Sr2AuAs (No. 225) was studied in DFT-HSE06, where its calculated lowest direct band-gap energy E_dir equals 1.051 eV.
Within DFT (LDA), Ag2Ga2S3Se (No. 5) is found to have a calculated lowest direct band-gap energy E_dir of 0.762 eV.
Within HSE06+D3, hafnium disulfide (No. 166) (under uniaxial strain of +1% in the [0001] direction) is found to have a calculated lowest direct band-gap energy E_dir of 2.957 eV, a strain-induced change in total energy of 0.013 meV/atom and a uniaxial stress σ (positive in tension) of 0.198 GPa.
Experimentally, MgZnO2 (alloy, P63mc) has a band gap of 4.5 eV (film). Within GLLB-SC, MgZnO2 (No. 115) (under an applied pressure of 15 GPa) is found to have a calculated lowest direct band-gap energy E_dir of 4.472 eV.
K2SrTa2O7 (No. 139) (under an applied pressure of 3 GPa) was studied in AK13, where its calculated lowest direct band-gap energy E_dir equals 3.090 eV.
As measured, ZnSnP2 (I-42d) has a band gap of 1.66 eV (298 K, direct). ordered chalcopyrite zinc tin phosphide was studied in DFT-HSE06, where its calculated lowest direct band-gap energy E_dir equals 1.708 eV.
SrSiAs2 (No. 122) was studied in LDA (VWN), where its calculated lowest direct band-gap energy E_dir equals 1.042 eV.
When unstrained PbTe (rocksalt, Fm-3m) is measured, the smallest direct gap is 0.32 eV (300 K). Within DSH, rock-salt lead telluride (No. 225) (under uniaxial strain of +0.75% in the [110] direction) is found to have a calculated lowest direct band-gap energy E_dir of 0.990 eV.
Within WC, Mg2CdZnTe4 (Pmm2) (+3.38% shear strain between [010] and [100]) is found to have a calculated lowest direct band-gap energy E_dir of 1.333 eV.
K2AuAs (No. 63) was studied in RS-DDH, where its calculated lowest direct band-gap energy E_dir equals 1.869 eV.
Mg3Cd3Zn2O8 (No. 99) was studied in mTASK, where its calculated lowest direct band-gap energy E_dir equals 2.784 eV.
Within DSH, CdInGaSe2Te2 (No. 5) is found to have a calculated lowest direct band-gap energy E_dir of 2.057 eV.
When Ga2AlN3 (alloy, P63mc) is measured, the band gap is 4.09 eV (film, photoluminescence peak). Within GW (G0W0@HSE06), Ga2AlN3 (No. 156) (under an applied pressure of 5 GPa) is found to have a calculated lowest direct band-gap energy E_dir of 4.400 eV.
Within DFT-HSE06, Sr2LaTaSe6 (No. 148) (with the lattice vectors of Ba2LaTaSe6) is found to have a calculated lowest direct band-gap energy E_dir of 1.422 eV.
MgSbO2F (No. 11) (under uniaxial strain of -1% in the [001] direction) was studied in DFT-HSE06, where its calculated lowest direct band-gap energy E_dir equals 4.901 eV.
Within DD-RSH-CAM, InAl2P3 (No. 44) is found to have a calculated lowest direct band-gap energy E_dir of 2.393 eV.
Within r2SCANh, Sr3La2O5Te (No. 123) is found to have a calculated lowest direct band-gap energy E_dir of 1.970 eV and a median of the optical transition energies of 6.963 eV.
Within DD-r2SCANH, B3 beryllium sulfide (biaxial ε∥ = -1.5%, (001) plane) is found to have a calculated lowest direct band-gap energy E_dir of 7.441 eV.
Within DFT-HSE06, InGaPSb (No. 25) is found to have a calculated lowest direct band-gap energy E_dir of 0.628 eV.
cubic spinel cadmium indate (biaxial ε∥ = -1%, (110) plane) was studied in LMBJ, where its calculated lowest direct band-gap energy E_dir equals 3.313 eV.
Measurements on unstrained SnO (P4/nmm) find a smallest direct gap of 2.5 eV. Within DFT-HSE06, tin monoxide (No. 31) ([100], [001] shear strain component = +2.4%) is found to have a calculated lowest direct band-gap energy E_dir of 2.772 eV.
BaNbNO2 (P4mm) (on the lattice of SrNbNO2) was studied in DFT-HSE06, where its calculated lowest direct band-gap energy E_dir equals 3.486 eV.
Within r2SCAN0, IrPTe (Pca21) is found to have a calculated lowest direct band-gap energy E_dir of 2.909 eV.
AgNCO (P21/m) (-3% uniaxial strain along [100]) was studied in HSE06+D3, where its calculated lowest direct band-gap energy E_dir equals 4.687 eV.